## Pd2B (space group I4/mcm, tetragonal)
DFT-PBE results
density of states within about 0.2 eV of the Fermi energy: 0.398 states/eV per atom

## gallium(III) phosphate (space group I-4, tetragonal), +1.2% strain applied along the [110] axis
HSE06@PBE results
calculated smallest direct gap: 7.011 eV
expt.: unstrained GaPO4 (P3121): band gap = 7.1 eV

## lithium manganese dioxide (space group P2/c, monoclinic), +4.5% [001]/[010] shear strain
DFT-PBE results
maximum local spin moment: 3.442 μB
strain-induced change in total energy: 3.491 meV/atom
σ_shear: 2.634 GPa
expt.: LiMnO2 (Pmmn): ordered moment = 3.69 μB (for Mn, at 11 K, by neutron diffraction, on a powder)

## Zr6BSnSi (space group P-6)
PET-OMat-S (machine-learned potential) results
remark: without LO-TO splitting
highest optical phonon frequency at Γ: 480 cm^-1

## Mo2CoNi (space group Pmmm)
DFT-PBE results
ΔHf: 0.01 eV per atom

## MoIrGe2 (space group P2_1, monoclinic)
PET-OMAD-S (machine-learned potential) results
ΔHf: -0.22 eV per atom

## Pb2SnTiO6 (space group Pmm2, orthorhombic)
DFT-PBE results
unit cell dimension a: 3.875 angstrom
length of lattice vector b: 7.746 angstrom
unit cell dimension c: 4.959 angstrom
crystal density: 7.552 g/cm3
mean nearest-neighbour distance: 2.042 angstrom
shortest Sn–X distance (X in the first shell): 1.965 angstrom

## Sc2InN3 (space group Immm, orthorhombic), +6.75% [100]/[010] shear strain
DFT-PBEsol results
wavenumber of the lowest-lying optical phonon at the Brillouin zone centre (negative if imaginary): 130.1 cm^-1

## BaSrRu2O6 (space group P4/mmm)
DFT-PBEsol results
unit cell dimension a: 3.954 angstrom
unit cell dimension c: 7.898 angstrom
crystal density: 7.034 g/cm3
mean nearest-neighbour distance: 2.130 angstrom
shortest Sr–X distance (X in the first shell): 2.740 angstrom
distance from strontium to the furthest atom in its first coordination sphere: 2.796 angstrom

## LuYO3 (space group P3m1, trigonal), cell parameters taken from LaYO3
DFT-HSE06 results
calculated smallest direct gap: 4.868 eV

## GaNO4 (space group P3121)
DFT (LDA) results
directional harmonic mean hole mass ⟨1/mh*⟩⁻¹: 2.519 m_e

## BeZnSeTe (space group P3m1, trigonal), under biaxial strain of +1.5% in the (0001) plane
DFT-PBEsol results
electron band mass: 0.23 m_e

## CdZn3O4 (space group Cm), +3.6% biaxial strain in the (001) plane
PET-OMat-S (machine-learned potential) results
volume: 13.8 A^3/atom

## ZrMo5N6 (space group C2/m, monoclinic), under biaxial strain of +1% in the (010) plane
PET-OMAD-S (machine-learned potential) results
strain-induced change in total energy: 3.894 meV/atom
direction-averaged in-plane stress σip (positive for tension): 6.019 GPa

## zinc-blende GaBi (space group F-43m)
PET-OMAD-S (machine-learned potential) results
isotropic aggregate VP: 2.847 km s⁻¹
transverse wave speed cT in a polycrystalline solid: 1.438 km s⁻¹
Debye temperature from elastic constants: 151.7 K

## TiPdSi2 (space group Pmc21), +1% biaxial strain in the (010) plane
DFT-PBE results
unit cell dimension a: 3.785 angstrom
length of lattice vector b: 10.10 angstrom
unit cell dimension c: 6.284 angstrom
crystal density: 5.819 g/cm3
mean nearest-neighbour distance: 2.479 angstrom
shortest Si–X distance (X in the first shell): 2.400 angstrom